Task: estimate the AM05 result for VMnZn6 [P4/mmm] (-2.4% biaxial strain in the (001) plane, other dimensions held).
Answer: computed band gap 0.00 eV

Task: estimate the r²SCANh result for Pb2SnTiO6 [P4mm, #99].
Answer: computed band gap 2.29 eV

Q: What does PBE+D3(BJ) give for SnSTe [P-6m2, #187]?
A: The volume is 25.1 Å³ per atom.

Task: estimate the PET-MAD-S 1.6 (machine-learned potential) result for HfSi5N8 [I-4, #82] (+1.6% axial strain in the [001] direction).
Answer: energy relative to the unstrained cell 1.371 meV/atom and uniaxial stress, positive in tension 2.716 GPa

Task: estimate the PET-OMAD-S+D3(BJ) (machine-learned potential) result for In2GaSb2As [Imm2, #44].
Answer: elastic Debye temperature 209.0 K

Q: What does PET-OMat-S (machine-learned potential) give for Ag6SiWO8 [R3, #146]?
A: The shear modulus (Hill average) is 11.48 GPa, the Young's modulus (Hill average) is 31.87 GPa, the elastic constant C11 is 56.67 GPa, the elastic constant C12 is 33.19 GPa, the elastic constant C13 is 49.39 GPa and the elastic constant C33 is 80.74 GPa.

Task: estimate the PET-OMAD-S+D3(BJ) (machine-learned potential) result for ordered Ge0.25Si0.75O2 [Cmmm, #65] ((001)-plane biaxial strain: -1.6%).
Answer: energy relative to the unstrained cell 6.773 meV/atom and mean in-plane stress, positive in tension -8.717 GPa

Q: What does LDA give for Cs4WTeO6 [P3, #143]?
A: The volume is 25.0 Å³ per atom.

Task: estimate the PBEsol+D3(BJ) result for ordered AlP0.25As0.75 [Pmm2, #25].
Answer: volume 21.7 Å³ per atom

Experiment gives GaAs (P63mc) a highest zone-centre phonon of 267 cm⁻¹ (nanostructure, Raman scattering at room temperature).
Task: estimate the GFN1-xTB (tight binding) result for wurtzite gallium arsenide (under 2 GPa pressure) (remark: without LO-TO splitting).
Answer: top optical phonon 231 cm⁻¹

When unstrained TeO2 (α, P41212) is measured, the optical gap is 3.75 eV.
Task: estimate the GGA-PBE result for α-tellurium dioxide ((001)-plane biaxial strain: +1.6%, cell clamped out of plane).
Answer: computed band gap 2.70 eV

Q: What does HSE give for CuGaPCl [R3m, #160] (+4.5% axial strain in the [0001] direction)?
A: The computed smallest direct gap is 2.335 eV.

Task: estimate the GGA-PBE result for TiFeCoPt [P4mm, #99] (+2% axial strain in the [110] direction).
Answer: density of states within about 0.2 eV of the Fermi level 0.907 states/eV per atom, mean Fermi velocity 2.144 10⁵ m/s, spin polarisation near the Fermi level -68.74 %, largest spin moment on one atom 2.270 μB, energy relative to the unstrained cell 3.272 meV/atom and uniaxial stress, positive in tension 4.142 GPa

Task: estimate the PET-OMAD-S+D3(BJ) (machine-learned potential) result for BaAlSiH [P3m1] (+1% biaxial strain in the (10-10) plane) (remark: without LO-TO splitting).
Answer: top optical phonon 1227 cm⁻¹

Q: What does MS2 give for Sn4ZnS5 [I4/mmm] (at 1.5 GPa)?
A: The computed band gap is 0.00 eV.

Task: estimate the GGA-PBEsol result for ZrTaTi2Si4 [Pmmm, #47] ((100)-plane biaxial strain: -1.2%).
Answer: volume 15.2 Å³ per atom

Task: estimate the PBE+D3(BJ) result for ordered Ga0.5Al0.5Se0.75S0.25 [P3m1, #156] (under 6 GPa pressure).
Answer: change in volume -11.82 %

Q: What does MACE-MPA-0 (machine-learned potential) give for Ba4Zr3SnO12 [P4/mmm, #123] ((001)-plane biaxial strain: +1%)?
A: The volume is 15.5 Å³ per atom.

Task: estimate the rev-vdW-DF2 result for ordered Sn0.2Ge0.8S0.8Se0.2 [R3m, #160].
Answer: volume 21.7 Å³ per atom

Task: estimate the r²SCAN result for calcite-type strontium carbonate (+3% axial strain in the [1-100] direction).
Answer: computed band gap 5.32 eV

Q: What does HSE06@PBE give for NaBaBi [P-62m] (+2.25% biaxial strain in the (0001) plane, other dimensions held)?
A: The computed band gap is 0.77 eV.

Q: What does HSE give for SnVGe2 [P-4m2, #115]?
A: The largest spin moment on one atom is 1.500 μB.

Q: What does PET-MAD-S 1.6 (machine-learned potential) give for ordered CdS0.4Se0.2Te0.4 [R3m, #160]?
A: The volume is 29.8 Å³ per atom.

Q: What does GGA-PBEsol give for In2CrO6 [P-31m, #162] (+1.5% axial strain in the [0001] direction)?
A: The lowest optical phonon at the zone centre (negative if imaginary) is -135.7 cm⁻¹.